## gallium zinc oxide (amorphous, 1 Ga per 5 Zn), Ga atom (neighbours O at 1.82, 1.84 and 1.88 Å; H at 1.64 Å; nearest metal Zn at 2.97 Å; 1.64 Å from the defect) at an O vacancy holding one H (charge +1; as H on metal; the missing O was bonded to 1 Ga and 2 Zn; nearest metals Ga at 1.9 Å, Zn at 2.0 Å, Zn at 2.6 Å, Zn at 2.8 Å and Zn at 2.9 Å)
r2SCAN results
remark: such values missed their lab check; a learned potential made the glass; includes a lasting rearrangement of the glass
⁷¹Ga NMR quadrupolar coupling parameter C_Q: 9.7 MHz
asymmetry parameter η of the electric field gradient tensor: 0.40

## L21 AlScCu2
RPBE results
cell parameter a: 6.2758 angstrom
lab value: a = 6.199 Å

## underdense amorphous InGaZnO4 of density 4.75 g/cm³, O atom (bonded to 1 In, 1 Ga and 1 Zn at 1.84 to 2.04 Å), defect-free, quenched sample 4
HSE06 on r²SCAN geometries results
remark: such values missed their lab check; a learned potential made the glass
¹⁷O quadrupole coupling C_Q (eQV_zz/h): 5.17 MHz

## ZrO2:Ba (Pca2₁, 3.12% cation-site substitution, 1.56% of O sites vacant for charge balance), (001) film at +1% biaxial strain, one quasi-random Zr31BaO63 cell, single domain, axis 1 the long one and 3 along the polarization as counted from fluorite
PBEsol results
remark: not checked against measurements
d33,eff of a clamped film along the film normal: -5.51 pm/V

## ionizing collision of an electron with a free HNO3 molecule producing NO3 + H⁺ + 2e, parent molecule: nitric acid
CCSD(T)//ωB97X-D3(BJ) results
0 K thermochemical limit for the reaction: 18.01 eV

## reaction HCOOH* → HCO* + OH* on Ru(0001) precovered with 1.3 (EtCp) per nm², 1.59 nm² cell
r²SCAN+rVV10//rev-vdW-DF2 results
remark: the same calculation in rev-vdW-DF2 missed its lab check on clean surfaces' barriers; the clean surface's cell may differ in width
ΔE_a,app (covered − clean), with gas-phase reference states: 0.01 eV

## amorphous CaMgSi2O6, reaction Mg-O + H2O → Mg-OH + H-O of one molecule with one Mg-O bond, at one 2.01 Å bond picked as typical, with the attacked Mg bonded to 6 O, and the leaving O to 1 Si, 2 Mg and 1 Ca at angles of 100°, 110° and 126° to the bond
r²SCAN+rVV10 results
remark: a learned potential made the glass; other bonds change too; the attacked bond doesn't fully break
ZPE correction to the TS energy (relative to the gas-phase molecule and the empty glass): 0.12 eV
ΔE_ZPE for the reaction (starting from the free gas and the empty glass): 0.15 eV

## otherwise clean adatom-terminated Ge(111)(2×2), reaction H* + H* → H2(g) (recombinative desorption) at an adatom and the nearest rest atom (Ge-H and Ge-H), 1.66 nm² cell
RPBE//r²SCAN+rVV10 results
remark: not checked against measurements; other bonds change too
net reaction energy to the desorbed, separated products: 0.15 eV
surface reaction energy excluding product desorption: 0.16 eV
E_des of the gaseous product: -0.02 eV

## H/Si(111), reaction PH3(g) + H* → PH2* + H2(g) (exchange with a surface group; the two bonds swap partners) at a surface Si atom, 1.15 nm² cell
transition-state theory on ωB97M-V//r²SCAN+rVV10 with a CCSD(T) cluster correction results
remark: not checked against measurements
log10 r (r in s⁻¹ per free site), from the gas phase at 1 Torr and 400 °C: -14.2
log10 r (r in s⁻¹ per free site), from the gas phase at 1 Torr and 600 °C: -10.2
log10 r (r in s⁻¹ per free site), from the gas phase at 1 Torr and 800 °C: -7.6
log10 r (r in s⁻¹ per free site), from the gas phase at 1 Torr and 1000 °C: -5.8

## amorphous 1:1:4 indium-gallium-zinc oxide, 48 Zn atoms, defect-free, quenched sample 4
r²SCAN with semicore states results
remark: such values missed their lab check; a learned potential made the glass
⁶⁷Zn C_Q magnitude averaged over all sites: 22.3 MHz
average magnitude of C_Q(⁶⁷Zn) for the 42 Zn atoms bonded to 4 O: 22.1 MHz
average magnitude of C_Q(⁶⁷Zn) for the 6 Zn atoms bonded to 5 O: 23.7 MHz

## amorphous In-Ga-Zn oxide (In:Ga:Zn = 1:1:2), O atom (bonded to 1 Ga and 3 Zn; 2.99 Å from the defect) at an O vacancy (charge 0; the missing O was bonded to 1 In, 1 Ga and 2 Zn; nearest metals Zn at 1.6 Å, In at 1.9 Å, Zn at 2.3 Å, Ga at 2.5 Å and Zn at 3.2 Å)
r2SCAN results
remark: not checked against measurements; a learned potential made the glass; it may ionize in a larger cell; includes a lasting rearrangement of the glass; with the core hole its sign may differ
O 1s XPS binding energy shift (initial-state approximation) referenced to the mean of all O sites in the defect-free film: -0.17 eV
initial-state ΔBE(O 1s) vs. the same atom without the defect: -0.08 eV

## aqueous cleavage of the As-O bond of As(OH)2-OAs(OH)2 (a cluster model of the native oxide of a III-V compound of As) by H2O2 (keeping its O-O bond), 3 further explicit waters, etchant at 1 mol/L, direct path with no adduct
LC-ωPBE-D3(BJ)/SMD//B3LYP-D4 results
remark: this method missed its lab check; the change with temperature is unreliable; a lower path may exist
log₁₀(k_TST/s⁻¹) per bond (80 °C, [etchant] = 1 M): -1.9

## bilayer heterojunction with a GaS top layer and a polar CuInP2S6 bottom layer, √3×√3 on 1×1 cells, rotated by 30°, the polar layer strained to fit, the polar layer's dipole towards GaS, which lies on its side with the Cu
rev-vdW-DF2 results
remark: not checked against measurements
valence band edge referenced to the upper vacuum level: -6.080 eV
CBM vs. vacuum (top surface): -4.592 eV

## MnP-type PtSi(010) with one adsorbed C atom per cell, 134 Å² surface cell
r2SCAN results
remark: not checked against measurements
share of surface-reflected electrons that conserve k∥: 0.53
fraction of electrons reflected into a different band: 0.40

## monoclinic ZrO2 [P21/c], F on O's site, on the 4e site with 3 Zr + 1 O neighbours at a mean 2.21 Å, with the pure elements as reservoirs
HSE06 results
remark: a lower state may be missing; not checked against measurements
ΔH_f (E_F = E_VBM + E_g/2): -1.26 eV
equilibrium charge state for a mid-gap Fermi level: 1 e
formation energy at the VBM for charge state +1: -3.90 eV

## Cu atom inserted into amorphous Hf2Si2O5N2, charge -1, mean over cells' lowest sites
r2SCAN results
remark: a learned potential made the glass
electrons lost by Cu according to Bader charge analysis: 0.19 e
total magnetization: 0 Bohr magnetons